Calculated properties

We ran DFT (r2SCAN) on CrSnS2 [#166] (moments aligned in the same direction) and found that its magnetic moment is 0.73 Bohr magnetons per atom.
We ran DFT (r2SCAN) on PbMoF6 [#148] and found that its magnetic moment is 0.25 Bohr magnetons per atom.
We ran DFT (r2SCAN) on MnPd [#123] (ε_biax = +3% in the (001) plane) (remark: not the ground state; doubtful: it relaxed to a cell whose proportions differ from the given one's by over 8%) and found that its magnetic moment is 2.30 Bohr magnetons per atom.
We ran DFT (LDA) on Sr2NiO4 [I4/mmm] (spins ferromagnetic) and found that its magnetic moment is 0.07 Bohr magnetons per atom.
We ran rMS-RPBEl on MoAu4 [#12] and found that its magnetic moment is 0.00 Bohr magnetons per atom.
We ran r2SCAN+rVV10 on Mo2NiCo [#123] (cell parameters taken from Mo2RhCo) and found that its magnetic moment is 0.23 Bohr magnetons per atom.
We ran HISS on Ru2FeAl [Fm-3m] (+1.6% biaxial strain in the (110) plane) (remark: not the ground state) and found that its magnetic moment is 1.12 Bohr magnetons per atom.
We ran hybrid DFT (HSE06) on HfCr4Al3 [P4/mmm] (remark: doubtful: it relaxed to a cell whose proportions differ from the given one's by over 8%) and found that its magnetic moment is 1.57 Bohr magnetons per atom.
In the lab, Fe3Ge (P63/mmc) shows a saturation moment per atom of 1.637 μB (hexagonal DO19, 5 K, VSM magnetometry). When D019 Fe3Ge is calculated with DFT-PBEsol, the magnetic moment is 1.54 Bohr magnetons per atom.
When Cr3WTi2C6 [#12] is calculated with BEEF-vdW, the magnetic moment is 0.41 Bohr magnetons per atom.
We ran DFT-PBEsol on Y4Co3Zn [#25] (ε_biax = -0.5% in the (010) plane) and found that its magnetic moment is 0.15 Bohr magnetons per atom.
We ran DFT-PBEsol on FeCoPd4Ni10 [#12] (uniaxial strain ∥ [010]: -0.5%) and found that its magnetic moment is 0.74 Bohr magnetons per atom.
When Gd2CN2O2 [P-3m1] (+0.8% biaxial strain in the (0001) plane) is calculated with hybrid DFT (HSE06), the magnetic moment is 2.00 Bohr magnetons per atom.
When BaFe4O7 [#176] is calculated with HSE12 (remark: not the ground state), the magnetic moment is 1.67 Bohr magnetons per atom.
We ran MS0 on VPSe [#71] and found that its magnetic moment is 0.23 Bohr magnetons per atom.
Experimentally, unstrained MnAlGe (Cu2Sb type, P4/nmm) has a saturation moment per atom of 0.567 μB. When Cu2Sb-type MnAlGe [P4/nmm] (-1.5% biaxial strain in the (001) plane) is calculated with DFT (r2SCAN), the magnetic moment is 0.72 Bohr magnetons per atom.
We ran hybrid DFT (HSE06) on antiperovskite FeCo3N (uniaxial strain ∥ [110]: +1.2%) and found that its magnetic moment is 1.60 Bohr magnetons per atom.
In the lab, unstrained MnCo2Al (Fm-3m) shows a saturation moment per atom of 1 μB. We ran v2-sregTM on MnCo2Al [Fm-3m] (-0.8% biaxial strain in the (110) plane) and found that its magnetic moment is 1.00 Bohr magnetons per atom.
We ran WC on TiMn2In [P4/mmm] (remark: doubtful) and found that its magnetic moment is 0.76 Bohr magnetons per atom.
We ran DFT (r2SCAN) on Fe5Pt3 [#119] and found that its magnetic moment is 2.01 Bohr magnetons per atom.
When Fe6Al5Ge [#65] is calculated with DFT-PBEsol, the magnetic moment is 0.25 Bohr magnetons per atom.
We ran DFT-PBEsol on MnPb2 [I4/mcm] (on the lattice of MnSn2) and found that its magnetic moment is 0.74 Bohr magnetons per atom.
When SrPdFeAs2 [F222] (+2.4% uniaxial strain along [001]) is calculated with WC, the magnetic moment is 0.00 Bohr magnetons per atom.
When PtAu2Fe4 [Cmmm] is calculated with MS-B86bl, the magnetic moment is 1.68 Bohr magnetons per atom.
We ran WC on CoPt2Cu3 [#47] (ε_biax = +0.5% in the (001) plane) and found that its magnetic moment is 0.40 Bohr magnetons per atom.
In experiments on unstrained NiTiO3 (R-3), the saturation moment per atom is 0.446 μB (in a saturating field, 1.5 K, pulsed-field magnetisation). We ran DFT-PBEsol on NiTiO3 [#155] (ε_biax = -4.5% in the (0001) plane) (remark: not the ground state) and found that its magnetic moment is 0.40 Bohr magnetons per atom.
We ran DFT-PBEsol on ZrCr2Pd9 [#123] and found that its magnetic moment is 0.47 Bohr magnetons per atom.
When CoLa2C2 [#139] is calculated with AM05, the magnetic moment is 0.00 Bohr magnetons per atom.
When BaCoC2O6 [#166] (moments aligned ferromagnetically) is calculated with DFT-PBEsol, the magnetic moment is 0.30 Bohr magnetons per atom.
We ran DFT (r2SCAN) on AuCu3-type UPb3 [Pm-3m] and found that its magnetic moment is 0.00 Bohr magnetons per atom.
When unstrained Fe3Pt (Cu3Au (L1_2) type, ordered, Pm-3m) is measured, the saturation moment per atom is 2.2 μB (extrapolated to 0 K, magnetization). We ran DFT (LDA) on L12 Fe3Pt [Pm-3m] (+4.5% uniaxial strain along [110]) and found that its magnetic moment is 2.11 Bohr magnetons per atom.
When Fe2CoNiGe8 [#71] (ε_biax = +0.8% in the (010) plane) is calculated with DFT-PBEsol, the magnetic moment is 0.10 Bohr magnetons per atom.